Computed values

Rh₃Ir (Pm3̄m), +3% uniaxial strain along [001]; GAM; volume 14 Å³/atom
Zn₂SiGeN₄ (Pc); PBEsol; longitudinal speed of sound in a polycrystal 7.808 km/s; transverse speed of sound in a polycrystal 4.410 km/s; elastic Debye temperature 661.2 K
TaTiW (Imma); PBEsol; bulk modulus 211 GPa
HgMg₃Se₃Te (P3m1); PET-OMat-S (machine-learned potential); elastic constant C44 12.64 GPa; Poisson's ratio (Hill average) 0.350; longitudinal speed of sound in a polycrystal 3.607 km/s; transverse speed of sound in a polycrystal 1.733 km/s; elastic Debye temperature 188.0 K
Ba₄Hf₃O₁₀ (I4/mmm), at 2 GPa; r2SCAN (remark: without LO-TO splitting); top optical phonon 723 cm-1
HfAuZn₂ (F4̄3m); vdW-DF3-opt2; volume 17 Å³/atom
K2HfNbO6 (Fm-3m); r2SCAN; bulk modulus 174 GPa
YPtAuAg (I4̄m2), -0.5% uniaxial strain along [001]; r2SCAN+rVV10; volume 18 Å³/atom
BaPd₂P₂ (P4/mmm); PBEsol; phonon-limited resistivity at 300 K 22 μΩ cm
L10 AuCu, +2% uniaxial strain along [110]; HSEsol (remark: doubtful: it relaxed to a cell whose proportions differ from the given one's by over 8%); lowest optical phonon at the zone centre (negative if imaginary) 136.5 cm⁻¹
chalcopyrite ZnGeAs2 (I-42d), -3% uniaxial strain along [100], other dimensions held; DD-r2SCANH; theoretical band gap 1.1 eV; vs measured: unstrained ZnGeAs2 (I-42d): band gap 1.15 eV
Pb₃SnO₆ (R3̄), +2% uniaxial strain along [11-20], other dimensions held; TM; theoretical band gap 0.9 eV
K₅AgO₂S (P4/mmm); SCAN+rVV10; volume 27 Å³/atom
ZrV₃C₄ (Pm3̄m); HISS+SOC; volume 10 Å³/atom
Ti₈Fe₃Ni (P422), on the lattice of Zr8Fe3Ni; r2SCAN; theoretical band gap 0.0 eV
Mg2ZrPt4Ge (P4/mmm); r2SCAN+SOC; volume 16 Å³/atom
RuRhGa₂ (P4/mmm); BEEF-vdW; bulk modulus 186 GPa
Al2Ga2P2AsSb (Pmm2); r2SCAN (remark: without LO-TO splitting); top optical phonon 413 cm-1
Ti₂TaSn (P4/mmm); PET-OMat-S (machine-learned potential); shear modulus (Hill average) 57.70 GPa; Young's modulus (Hill average) 150.3 GPa; elastic constant C11 172.2 GPa; elastic constant C12 122.6 GPa; elastic constant C13 86.64 GPa; elastic constant C33 207.7 GPa
Hg₂Zn₃Se₄Te (R3m), +1% biaxial strain in the (0001) plane; r2SCAN; volume 27 Å³/atom
Gd₃GaO₆ (R3); AM05+U+SOC (remark: doubtful); hole mass (harmonic mean over directions) 2.185 m_e
potassium hexafluoroosmate(V) (R3̄); PBEsol (remark: without LO-TO splitting); top optical phonon 667 cm-1
niobium monoxide (Pm3̄m), -0.5% uniaxial strain along [111]; PBEsol; density of states within about 0.2 eV of the Fermi level 0.373 states/eV per atom; energy relative to the unstrained cell 0.281 meV/atom; uniaxial stress, positive in tension -1.537 GPa
CsSnSb (P3m1); PET-OMAD-S (machine-learned potential) (remark: doubtful: it relaxed to a cell whose proportions differ from the given one's by over 8%); bulk modulus 21 GPa